PtGe3O8 in #113 by r2SCAN meta-GGA -> modulus of rigidity (G) 122 GPa, Young modulus 316 GPa
Bi2GeTeO8 in #5 by r2SCAN meta-GGA -> modulus of rigidity (G) 56 GPa, Young modulus 146 GPa
Mn35Sb2O40 in #2 by r²SCAN+U -> modulus of rigidity (G) 59 GPa, Young modulus 156 GPa
AuIn3As2Te2 in #115 by r²SCAN+rVV10 -> modulus of rigidity (G) 20 GPa, Young modulus 53 GPa
Ba3SnS5 in #130 by r²SCAN+rVV10 -> modulus of rigidity (G) 23 GPa, Young modulus 58 GPa
Cs2Sc5Th3As4Te6 in #166 by r2SCAN meta-GGA -> modulus of rigidity (G) 29 GPa, Young modulus 75 GPa
ZrTaVCo3Sn2Bi in Cm by r2SCAN meta-GGA -> modulus of rigidity (G) 74 GPa, Young modulus 191 GPa
Co2OsGe2As4 in #14 by r2SCAN meta-GGA -> modulus of rigidity (G) 101 GPa, Young modulus 247 GPa
Sc7O6N2 in P-1 by r2SCAN meta-GGA -> modulus of rigidity (G) 123 GPa, Young modulus 299 GPa
YSc5ZrC4Sb2HF in R3m by r2SCAN meta-GGA -> modulus of rigidity (G) 73 GPa, Young modulus 182 GPa
La2UO3Te2 in #129 by r2SCAN meta-GGA -> modulus of rigidity (G) 41 GPa, Young modulus 105 GPa
K2PtC2 in P-3m1 by r2SCAN meta-GGA -> modulus of rigidity (G) 20 GPa, Young modulus 51 GPa
CsLiNi12Sb2O18 in #2 by r²SCAN+U -> modulus of rigidity (G) 39 GPa, Young modulus 103 GPa
NiW4S8 in #164 by r2SCAN meta-GGA -> modulus of rigidity (G) 37 GPa, Young modulus 90 GPa
MgAl2O4 in #13 by r2SCAN meta-GGA -> modulus of rigidity (G) 131 GPa, Young modulus 327 GPa [observed: MgAl2O4 (Fd-3m): shear modulus 107 GPa (ceramic, extrapolated to zero porosity); MgAl2O4 (spinel, Fd-3m): Young's modulus 260 GPa (298 K)]
Mn2GeS4 in I-4 by r2SCAN meta-GGA -> modulus of rigidity (G) 20 GPa, Young modulus 52 GPa
ZrTiMoO7 in #14 by r²SCAN+rVV10 -> modulus of rigidity (G) 40 GPa, Young modulus 104 GPa
La2CoOsAl4 in P21/m by r2SCAN meta-GGA -> modulus of rigidity (G) 37 GPa, Young modulus 97 GPa
RaAcS2 in #166 by DFT (PBEsol) -> modulus of rigidity (G) 31 GPa, Young modulus 80 GPa
LiBeSb in #186 by r²SCAN+rVV10 -> modulus of rigidity (G) 52 GPa, Young modulus 120 GPa
Ni8Cu3Ga4Sn2Ge2 in #6 by r2SCAN meta-GGA -> modulus of rigidity (G) 65 GPa, Young modulus 171 GPa
Ba2CaBeO4 in P21/c by r²SCAN+rVV10 -> modulus of rigidity (G) 30 GPa, Young modulus 80 GPa
LaMgSiO4F in #15 by r²SCAN+rVV10 -> modulus of rigidity (G) 57.4 GPa, Young modulus 150 GPa
NaBiSiO5 in #62 by r2SCAN meta-GGA -> modulus of rigidity (G) 57 GPa, Young modulus 145 GPa
M-LiTa3O8 by r2SCAN meta-GGA -> modulus of rigidity (G) 69 GPa, Young modulus 174 GPa
HfZr3C2 in #164 by r2SCAN meta-GGA -> modulus of rigidity (G) 54 GPa, Young modulus 142 GPa
YB2C2 in P4/mbm by r2SCAN meta-GGA -> modulus of rigidity (G) 131 GPa, Young modulus 317 GPa [observed: shear modulus 87 GPa (polycrystal), Young's modulus 207 GPa (polycrystal)]
Sc7Pd39BeSn8Si in #44 by DFT (PBEsol) -> modulus of rigidity (G) 57 GPa, Young modulus 151 GPa
Bi14SnTcAs8S12 in #156 by r²SCAN+rVV10 -> modulus of rigidity (G) 26 GPa, Young modulus 64 GPa
MgZr2MoN4 in #119 by DFT (PBEsol) -> modulus of rigidity (G) 159 GPa, Young modulus 397 GPa
UCr4C4 in #87 by r2SCAN meta-GGA -> modulus of rigidity (G) 118 GPa, Young modulus 293 GPa
LaCu2Si in #194 by r2SCAN meta-GGA -> modulus of rigidity (G) 49 GPa, Young modulus 124 GPa